{"compound": "Ga2AlN3", "space_group": "P3m1", "system": "neutral Ga vacancy (site 1 of 4), 48-atom cell", "method": "GGA-PBEsol", "maximum site-projected spin moment [μ_B]": 0.465}
{"compound": "Ge5Si2", "space_group": "P-1", "system": "neutral silicon vacancy (V_Si) (next to 3 Ge and 1 Si), 28-atom simulation cell", "method": "GGA-PBEsol", "average outward movement of the atoms coordinating the defect site [Å]": -0.483, "largest displacement magnitude among host-lattice atoms [Å]": 1.131}
{"compound": "ordered Sn0.5Ge0.5(100)", "space_group": "Fmmm", "system": "5.5 Å thick film", "method": "GGA-PBE", "specific surface energy [J m⁻²]": 0.39}
{"compound": "Co3Mn(111)", "space_group": "Pm-3m", "system": "7.9 Å thick film", "method": "vdW-DF-C09", "remark": "doubtful", "specific surface energy [J m⁻²]": 3.33}
{"compound": "palladium (Pd)", "space_group": "Fm-3m", "system": "(111) surface plane, 9.0 Å thick film", "method": "GGA-PBEsol", "mean density of states in a window of roughly ±0.2 eV centred on EF [states/eV per atom]": 2.209}
{"compound": "GeN4SiSn(010)", "space_group": "P2_1/m", "system": "4.7 Å thick film", "method": "GGA-PBE", "VBM depth below vacuum [eV]": 5.60}
{"compound": "ordered ZnS0.6Se0.4(11-20)", "space_group": "R3m", "system": "7.6 Å thick film", "method": "DFT-LDA", "VBM depth below vacuum [eV]": 6.08}
{"compound": "Ge2S3Se", "system": "sheet", "method": "GGA-PBE", "calculated maximum bandgap in the neighbourhood of the Fermi energy [eV]": 0.229, "calculated gap between the highest occupied and lowest unoccupied levels [eV]": 0.229}
{"compound": "InGaZnO4", "space_group": "R3m", "system": "(11-20) surface, 6.7 Å film", "method": "HSE06@PBE", "calculated smallest direct gap [eV]": 3.150, "experiment": "bulk InGaZnO4 (R-3m): band gap 3.5 eV (single crystal)"}
{"compound": "Mg3ZnO4", "space_group": "Pm-3m", "method": "HSE06@PBE", "calculated maximum bandgap in the neighbourhood of the Fermi energy [eV]": 3.991, "calculated gap between the highest occupied and lowest unoccupied levels [eV]": 3.991}
{"compound": "CFe2SiTh(100)", "space_group": "Cmcm", "system": "5.8 Å thick film", "method": "GGA-PBEsol", "mean density of states in a window of roughly ±0.2 eV centred on EF [states/eV per atom]": 1.044, "spin polarization near the Fermi level [%]": -29.92, "maximum site-projected spin moment [μ_B]": 0.832}
{"compound": "ordered SnGe1.5Si0.5N4", "space_group": "C2/m", "system": "neutral lithium in an interstitial position (Li_i), supercell size: 28 atoms, reference: pure elements", "method": "GGA-PBEsol", "formation energy [eV]": 1.38}
{"compound": "S2ScTl", "space_group": "P6_3/mmc", "system": "+1% biaxial strain in the (0001) plane", "method": "GGA-PBEsol", "cell parameter a [Å]": 3.766, "c [Å]": 14.64, "experiment": "unstrained S2ScTl (P63/mmc): a = 3.761, c = 14.942 Å (powder)"}
{"compound": "AgClLi3P(11-20)", "space_group": "R3m", "system": "14.2 Å thick film", "method": "WC", "remark": "doubtful: it includes the strain energy of another functional's geometry", "specific surface energy [J m⁻²]": -0.68}
{"compound": "BiSb3Se4Te2", "space_group": "Pm", "system": "nanosheet, 1 layer thick", "method": "PBE+D3(BJ)", "electron affinity (EA) [eV]": 4.60}
{"compound": "6H-silicon carbide", "space_group": "P6_3mc", "system": "substitutional phosphorus impurity at the carbon site (P_C) (site 1 of 3), substituted fraction x = 1/24", "method": "GGA-PBEsol", "remark": "doubtful", "total spin magnetic moment of the cell [μ_B]": 0.375, "maximum site-projected spin moment [μ_B]": 0.014}